Simulation summary

r²SCAN gives a niobium-on-hafnium substitution (NbHf) in Mg2HfTiN4 (#10) (1/4 substitution) a length of lattice vector a of 5.347 Å, a lattice parameter b of 3.085 Å, a c-axis lattice parameter of 5.331 Å, a doped-site bond distance d_avg, averaged over the 6 nearest neighbours of 2.120 Å and a ΔV_atom/V_atom of -0.929 %.
HSE06 predicts that the (001) surface of TiTaB3 (Cmcm) (10.7 Å film) has a calculated band gap of 0.00 eV.
PBEsol predicts that a gadolinium-on-molybdenum substitution (GdMo) in scheelite-type strontium molybdate(VI) (1/4 substitution) has a c-axis lattice parameter of 11.84 Å, a doped-site bond distance d_avg, averaged over the 4 nearest neighbours of 2.166 Å and a ΔV_atom/V_atom of 2.458 %.
r²SCAN predicts that palladium diselenide (PdSe2) (#205) has a V/N of 20.2 Å3/atom. Experimentally, PdSe2 (Pbca) has a volume of 21.20 Å³/atom (diffraction).
r2SCAN+SOC predicts that the (100) surface of V7Sn (I4/mmm) (6.4 Å film) has a D(E) averaged from about 0.2 eV below to about 0.2 eV above E_F of 1.548 states/eV per atom.
vdW-DF3-opt2 predicts that the (10-11) HfPt2O6 surface (#162) (slab thickness = 12.5 Å) has a calculated E_g^dir of 0.236 eV.
r2SCAN+rVV10 predicts that a neutral carbon interstitial (C_i) in Sc3CoAl3Sn2 (#157) (27-atom supercell, elemental reference states) has a formation energy E_f of 0.51 eV.
r²SCAN predicts that a neutral gallium vacancy (VGa) (site 3 of 3) in Ca2Pt3InGa4 (#115) (cell size N_atoms = 30) has a D(E) averaged from about 0.4 eV below to about 0.4 eV above E_F of 0.435 states/eV per atom.
r²SCAN predicts that Ga4AlAs4Sb (#160) has a V/N of 24.0 Å3/atom.
vdW-DF-cx predicts that the (110) Sc2RuSn surface (#123) (slab thickness = 9.1 Å) (remark: doubtful: it includes the strain energy of another functional's geometry) has a surface energy σ of 1.64 J m-2.
LDA predicts that the (110) Zr6C5 surface (#12) (slab thickness = 14.2 Å) (remark: doubtful: it includes the strain energy of another functional's geometry) has a surface energy σ of 2.77 J m-2.
r²SCAN predicts that the (11-20) ZnAlAsS surface (#160) (slab thickness = 5.9 Å) has a calculated band gap of 1.49 eV.